At the r²SCAN level, calcium carbonate (P6_322, No. 182) (remark: without LO-TO splitting) shows a maximum zone-center phonon frequency (no LO-TO splitting) of 1445 cm-1. When CaCO3 (Pnma) is measured, the highest zone-centre phonon is 1575 cm⁻¹ (298 K, Raman spectroscopy).

At the r2SCAN+rVV10 with independent particles and HSE06's gap, at 1064 nm level, NaNbTe2 (P63/mmc) (gap: HSE06, wavelength: 1064, thickness: 500) shows a refractive index n at 1064 nm (below the direct band gap) of 4.76 and a Δn at 1064 nm (for hν < direct Eg) of 2.177.

At the an independent-particle absorption spectrum (r2SCAN+rVV10, shifted to HSE06's gap) level, CsICl2 (R-3m) shows a high-frequency dielectric constant ε∞ in the independent-particle approximation of 3.74, a spread in the absorption edge across light polarizations of 0.00 eV and a theoretical absorption onset offset E_onset − Eg of 0.33 eV.

At the r2SCAN+rVV10 level, TaMg5O3N3 (Cm, No. 8) shows a magnetic moment of 0.00 μ_B/atom.

At the HSE level, Al3CoLi4O8 (R-3m, No. 166) shows a theoretical E_gap of 4.77 eV.

At the r2SCAN+rVV10 level, ThAsS (P4/nmm, No. 129) shows a mass density of 8.41 g/cm3, an energy relative to competing phases of 19 meV atom⁻¹, a cohesion energy of 5.95 eV/atom and a N(EF) of 0.33 per eV per atom.

At the r2SCAN+rVV10 with independent particles and HSE06's gap, at 589 nm level, CaNa2TeBr2 (I4/mmm, No. 139) shows a Δn at 589 nm (for hν < direct Eg) of 0.142 and a refractive index n at 589 nm (below the direct band gap) of 2.04.

At the r2SCAN+rVV10 level, ZnHCl (P212121) shows a V/N of 17.6 Å³/atom.

At the r2SCAN+rVV10 level, IrMg2H3 (Cmc2_1, No. 36) shows a theoretical E_gap of 0.00 eV.

According to a learned potential, quasi-harmonic to first order, on a structure that the potential relaxed and DFT didn't, RuMgLa2 (Fm-3m, No. 225) has an average linear thermal expansion coefficient at 300 K (machine-learning potential) of 9.4 ppm/°C, a mean αL (ML potential, 300–1000 K) of 9.6 ppm/°C, a Grüneisen parameter γ at 300 K (MLIP) of 1.13, a (∂P/∂T)_V at 300 K from a machine-learned interatomic potential of 1.78 MPa/K, a MLIP-predicted coefficient of thermal expansion αa at 300 K of 9.4 ppm/°C and a linear thermal expansivity parallel to b at T = 300 K (machine-learned force field) of 9.4 ppm/°C.

According to r²SCAN, La3BBi (Pm-3m, No. 221) has a mass density of 6.94 g/cm3, an energy relative to competing phases of 184 meV atom⁻¹, a cohesion energy of 4.58 eV/atom and a N(EF) of 0.72 per eV per atom.

At the r²SCAN level, CdPdMg (I4mm, No. 107) shows a mass density of 7.65 g/cm3, an energy relative to competing phases of 33 meV atom⁻¹, a cohesion energy of 2.75 eV/atom and a N(EF) of 0.32 per eV per atom.

At the r²SCAN level, rock-salt MgSe (Fm-3m) shows a magnetic moment of 0.00 μ_B/atom.

According to HSE, WO2F2 (Fmm2) has a theoretical E_gap of 4.16 eV.

According to BEEF-vdW, Cs2Nb3TcO12 (R3m) has a magnetic moment of 0.00 μ_B/atom.

At the r2SCAN+rVV10 level, ErOI (P4/nmm, No. 129) (temperature: 300) shows a vdW-corrected r2SCAN phonon thermal conductivity κph in the direction of best heat conduction at 300 K of 9.1 W/(m·K), a direction-averaged phonon thermal conductivity of the isotopically pure crystal at 300 K from the Boltzmann transport equation with r2SCAN of 6.29 W/(m·K), a 4-phonon to total scattering rate ratio for heat-carrying modes (phonon BTE, r2SCAN, 300 K) of 11 % and a r2SCAN BTE mean free path Λ50 at 50% thermal conductivity accumulation at 300 K of 15.4 nm.